DFT results

KFeO2 (P31c) by r2SCAN meta-GGA => largest atomic moment 3.52 μB, magnetisation 0.00 T, lead of parallel spins over the best other order -396 meV per magnetic atom [experiment: KFeO2 (Pbca): ordered moment 3.91 μB (for Fe, neutron powder diffraction)]
VCrGe2 (Fm-3m) by r2SCAN meta-GGA => largest atomic moment 3.37 μB, magnetisation 0.13 T, size of the spin polarisation at Fermi level 3 %, lead of parallel spins over the best other order -253 meV per magnetic atom
CsFe3Ti3F22 (P1) by r2SCAN+U (remark: the magnetic order is undecided) => largest atomic moment 4.11 μB, magnetisation 0.10 T, lead of parallel spins over the best other order -52 meV per magnetic atom
Cu2NiV2O8 (C2/m) by r2SCAN+U => largest atomic moment 1.69 μB, magnetisation 0.00 T, lead of parallel spins over the best other order -7 meV per magnetic atom
Mn7C (Cmmm) by r2SCAN meta-GGA (remark: the magnetic order is undecided) => largest atomic moment 4.36 μB, magnetisation 0.00 T, size of the spin polarisation at Fermi level 0.00 %
Ag2FeSbC2O4F12 (Cm) by r2SCAN+rVV10 => largest atomic moment 3.89 μB, magnetisation 0.17 T, lead of parallel spins over the best other order 17 meV per magnetic atom
Hf2Ti3Fe8Sb3 (Pm-3m) by r2SCAN meta-GGA => largest atomic moment 1.66 μB, magnetisation 0.00 T, size of the spin polarisation at Fermi level 0.00 %
YBiCoO6 (P-1) by r2SCAN+U+rVV10 => largest atomic moment 0.55 μB, magnetisation 0.00 T
Bi2FeTe5 (P1) by r2SCAN+rVV10 => largest atomic moment 3.11 μB, magnetisation 0.00 T, lead of parallel spins over the best other order -240 meV per magnetic atom
Fe4AlGeO8 (Cm) by r2SCAN meta-GGA => largest atomic moment 3.65 μB, magnetisation 0.00 T, lead of parallel spins over the best other order -5 meV per magnetic atom
Ni3Pd5Ag (I4mm) by r2SCAN meta-GGA => largest atomic moment 1.11 μB, magnetisation 0.36 T, size of the spin polarisation at Fermi level 54 %, lead of parallel spins over the best other order 5 meV per magnetic atom
ScMnSi (Pnma) by r2SCAN meta-GGA => largest atomic moment 3.37 μB, size of the spin polarisation at Fermi level 0.00 %
SrCuZnF7 (P21/c) by r2SCAN meta-GGA => largest atomic moment 1.20 μB, magnetisation 0.00 T, lead of parallel spins over the best other order -4 meV per magnetic atom
Fe5ZrO8 (R3m) by HSE06 hybrid DFT => largest atomic moment 3.94 μB, magnetisation 0.89 T, lead of parallel spins over the best other order -99 meV per magnetic atom
Sc2TiSi (P4/nmm) by r2SCAN meta-GGA (remark: the magnetic order is undecided) => largest atomic moment 0.67 μB, magnetisation 0.08 T, size of the spin polarisation at Fermi level 9 %, lead of parallel spins over the best other order 3 meV per magnetic atom
Sc3NbO (Pm-3m) by r2SCAN meta-GGA => largest atomic moment 0.60 μB, magnetisation 0.14 T, size of the spin polarisation at Fermi level 45 %, lead of parallel spins over the best other order 25 meV per magnetic atom